cubic perovskite SrFeO3 (pH: 0) was studied in a Pourbaix diagram (r²SCAN, with tabulated energies of ions and oxides), where its Gibbs free energy relative to the stable Pourbaix phases at 1.4 V and pH 0 equals 0.37 eV/atom, its fraction of atoms, not counting oxygen and hydrogen, that pass into solution or the gas phase at pH 0 and a potential of 1.4 V equals 100 % and its Pilling–Bedworth ratio for the O-containing solids formed at pH 0 and 1.4 V equals 0.0.